Computed values

Compound  Symmetry  System  Functional  Cell volume per atom [Å^3/atom]  measured
Pb$_{3}$Si$_{4}$Ge  Pm  -  DFT (PBEsol)  26.9  -
AuCsF$_{6}$  R$\bar{3}$m  -  PBEsol+D3(BJ)  17.8  -
Al$_{3}$NAs$_{2}$  I$\bar{4}$m2  -  PET-OMat-S (machine-learned potential)  18.2  -
ordered ZnS$_{0.6}$Se$_{0.4}$  R$\bar{3}$m  -  DFT (PBEsol)  16.8  -
In$_{2}$AlMgSr$_{2}$  Cm  uniaxially strained by +1.5% along [010]  r2SCAN+D3(BJ)  28.5  -
MgIn2SeSTe2  P1  -  r2SCAN+SOC  31.8  -
Al$_{3}$PSb$_{2}$  I$\bar{4}$m2  -  DFT (PBEsol)  25.9  -
GdScO3  Pnma  -  DFT (r2SCAN)  12.5  volume 12.47 Å³/atom (diffraction)